| Crystal | Space group | Case | lab value | Method | Remark | Result |
|---|---|---|---|---|---|---|
| calcium ferrite-type CaAl<sub>2</sub>O<sub>4</sub> | - | at 4 GPa | - | EV93 | - | theoretical E<sub>g</sub>^dir 5.187 eV |
| Ba3Cr2O8 | R-3m | +2.25% biaxial strain in the (10-10) plane | unstrained Ba3Cr2O8 (R-3m): volume 15.74 Å³/atom (diffraction) | PBEsol | - | V/N 16 Å³ per atom |
| Ti<sub>2</sub>Si<sub>2</sub>O<sub>7</sub> | #12 | - | - | PBEsol | doubtful | nearest-neighbor distance averaged over all atoms 1.709 Å |
| Rh<sub>4</sub>Cu<sub>2</sub>In<sub>2</sub>BC | #139 | +6.75% shear strain between [110] and [001] | - | r2SCAN | - | nearest-neighbor distance averaged over all atoms 2.159 Å; minimum first-shell coordination distance d<sub>min</sub> of Cu 1.971 Å; longest Cu bond length in the first coordination shell 2.050 Å |
| CaCoF5 | Immm | - | - | HSE06 | - | theoretical E<sub>g</sub> 4.4 eV |
| Hf<sub>2</sub>NbSe<sub>2</sub>Te<sub>4</sub> | #156 | +4.5% biaxial strain in the (0001) plane | - | LDA (VWN) | - | mean density of states in a window of roughly ±0.2 eV centred on E<sub>F</sub> 0.448 states/eV per atom |
| LuHI2 | P63/mmc | - | - | r2SCAN-L | doubtful: it includes the strain energy of another functional's geometry | ΔH<sub>f</sub> -1.3 eV/atom |
| Si<sub>2</sub>C<sub>3</sub> | #12 | +1% uniaxial strain along [100] | - | TASK | - | orientationally averaged effective hole mass (harmonic average) 0.383 m0 |